Simulation summary

With AM05, we obtain for tetragonal RuZrBa$_{2}$O$_{6}$ (space group P4/mmm) (remark: not the ground state; doubtful: it includes the strain energy of another functional's geometry) an energy of formation of -2.63 eV/atom.
Calculations on hexagonal Pt$_{3}$LaB (space group P6/mmm) with DFT (r2SCAN) yield a lattice constant a of 5.451 Å, a lattice constant c of 6.833 Å, a density of 13.88 g/cm³, a mean distance to the nearest neighbour of 2.426 Å, a shortest distance from Pt to its first shell of neighbours of 2.229 Å and a longest distance from Pt to its first shell of neighbours of 2.229 Å.
Calculations on olivine-type MgLiPO$_{4}$ with HSEsol yield a calculated band gap of 7.42 eV.
With DFT-PBEsol, we obtain for tetragonal TaGaCaSrO$_{6}$ (space group I$\bar{4}$) ((001) plane strained biaxially by +3.6%, remaining dimensions unchanged) a calculated band gap of 3.86 eV.
Calculations on SiGeO4 (space group I41md) with DFT-PBEsol yield a mean electron mass of 0.34 m_e.
Calculations on tetragonal NbCrN$_{2}$ (space group P4/mmm) (uniaxial [001] strain of -0.8%) with DFT-PBEsol yield a lattice constant a of 3.030 Å, a lattice constant c of 4.185 Å, a density of 7.471 g/cm³, a mean distance to the nearest neighbour of 2.093 Å, a shortest distance from N to its first shell of neighbours of 2.093 Å and a longest distance from N to its first shell of neighbours of 2.143 Å.
With revPBE, we obtain for rhombohedral VLiO$_{2}$ (space group R$\bar{3}$m) (uniaxial [0001] strain of -3%) a density of states within about 0.2 eV of the Fermi level of 0.519 states/eV per atom and a mean Fermi velocity of 2.823 10⁵ m/s.
In experiments on SiC (F-43m), the smallest direct gap is 6.0 eV (3C, 298 K). Calculations on 3C-SiC (space group F-43m) with GW (G0W0@PBE) yield a calculated smallest direct gap of 5.611 eV.
Experiment gives HfN (Fm-3m) a shear modulus of 202 GPa (cubic), a Young's modulus of 420 GPa (ceramic, 298 K, stoichiometric, porosity unknown), a C12 of 119 GPa (rock salt) and a C44 of 150 GPa (rock salt). Calculations on rock-salt HfN (space group Fm-3m) with DFT-PBE yield a density of states within about 0.2 eV of the Fermi level of 0.312 states/eV per atom, a mean Fermi velocity of 10.60 10⁵ m/s, a shear modulus (Hill average) of 159.2 GPa, a Young's modulus (Hill average) of 399.6 GPa, an elastic constant C12 of 111.1 GPa and an elastic constant C44 of 120.0 GPa.
Calculations on orthorhombic Pb$_{2}$AsI (space group Amm2) (at 3 GPa) with HSE06@PBE yield a calculated smallest direct gap of 0.575 eV.
With rev-vdW-DF2, we obtain for monoclinic PtSnTe$_{4}$ (space group P2/m) (biaxially strained by -2% in the (010) plane) an energy relative to the unstrained cell of 7.165 meV/atom and a mean in-plane stress, positive in tension of -2.186 GPa.
Calculations on monoclinic GaIn$_{7}$Te$_{4}$Se$_{4}$ (space group Pm) (uniaxial [100] strain of +1%) with r2SCAN+D3(BJ) yield a volume of 32.3 Å³/atom.
Calculations on cubic AlSc$_{3}$N$_{4}$ (space group Pm$\bar{3}$m) with DFT-PBE yield a bulk modulus of 204 GPa.
With BLYP, we obtain for cubic SnPd$_{2}$Li (space group Fm$\bar{3}$m) an energy of formation of -0.60 eV/atom.
Calculations on orthorhombic NbHf$_{2}$TiO$_{8}$ (space group Pmmm) (biaxially strained by -2.4% in the (100) plane) with SCAN yield a largest spin moment on one atom of 0.426 μB.
Calculations on monoclinic Al$_{2}$Ga$_{4}$N$_{3}$Sb$_{3}$ (space group Cm) with PBEsol+D3(BJ) (remark: doubtful: it includes the strain energy of another functional's geometry) yield an energy of formation of -0.18 eV/atom.
With DFT-PBEsol, we obtain for PbCaZrSnO6 (space group F-43m) (remark: doubtful: it includes the strain energy of another functional's geometry) an energy of formation of -2.39 eV/atom.
Calculations on Zn10SSe8Te (space group Cm) (-3% biaxial strain in the (001) plane, other dimensions held) with Stillinger-Weber (force field) yield an energy relative to the unstrained cell of 22.67 meV/atom and a mean in-plane stress, positive in tension of -5.759 GPa.
Calculations on rhombohedral YbGePI (space group R3m) with rev-vdW-DF2 yield an energy of formation of -0.99 eV/atom.
Calculations on Ba2Mn3As2O2 (space group I4/mmm) (on the lattice of Ba2Zn3As2O2) with DFT-PBE (remark: doubtful) yield a density of states within about 0.2 eV of the Fermi level of 0.649 states/eV per atom.
With PBE+D3(BJ), we obtain for trigonal Ga$_{3}$InSe$_{3}$S (space group P3m1) (uniaxial [0001] strain of +1.5%) (remark: doubtful) a mean electronic relative permittivity of 7.454.
Calculations on cubic Ru$_{2}$NbTi (space group Fm$\bar{3}$m) with DFT (r2SCAN) yield a volume of 15.1 Å³/atom.
Calculations on SnHf3O8 (space group P3m1) with DFT-PBEsol yield a mean electron mass of 1.20 m_e.
Calculations on trigonal WVS₂Se₂ (space group P3m1) ((0001) in-plane biaxial strain of +3%, no out-of-plane cell relaxation) with r2SCAN+rVV10 yield a density of states within about 0.2 eV of the Fermi level of 0.137 states/eV per atom, a spin polarisation near the Fermi level of 15.41 % and a largest spin moment on one atom of 1.145 μB.
Calculations on hexagonal NiMnP (space group P$\bar{6}$2m) (biaxially strained by -0.8% in the (0001) plane) with DFT-PBE yield a lattice constant a of 5.812 Å, a lattice constant c of 3.487 Å, a density of 7.062 g/cm³, a mean distance to the nearest neighbour of 2.246 Å, a shortest distance from Mn to its first shell of neighbours of 2.321 Å and a longest distance from Mn to its first shell of neighbours of 2.682 Å.
Experiment gives SbI3 (R-3) at ambient pressure a static permittivity of 9.1 (at 3.75e8 Hz). With PBE+D3(BJ), we obtain for rhombohedral SbI$_{3}$ (space group R$\bar{3}$) (at 8 GPa) a static permittivity of 21.4.
With HSE06@PBE, we obtain for a sheet of GeSb2S2Te2 (remark: doubtful) an ionization energy of 6.59 eV.
With PET-MAD-S 1.6 (machine-learned potential), we obtain for rhombohedral ZnHgSe$_{2}$ (space group R3m) (biaxially strained by +0.8% in the (11$\bar{2}$0) plane) an energy relative to the unstrained cell of 1.062 meV/atom and a mean in-plane stress, positive in tension of 0.765 GPa.
Experimentally, Sn (I41/amd) has a volume of 27.06 Å³/atom (298 K, diffraction). Calculations on bcc Sn (space group Im-3m) with WC yield a volume of 26.2 Å³/atom.
With DFT-PBE, we obtain for tetragonal GeHf$_{5}$N$_{8}$ (space group I$\bar{4}$) (biaxially strained by -0.75% in the (001) plane) a volume of 14.8 Å³/atom.
With DFT (LDA), we obtain for orthorhombic Al$_{4}$P$_{3}$As (space group Pmm2) a volume of 20.7 Å³/atom.
Calculations on tetragonal SnF$_{2}$ (biaxially strained by +2% in the (001) plane) with LAK yield an energy relative to the unstrained cell of 1.298 meV/atom and a mean in-plane stress, positive in tension of 0.890 GPa.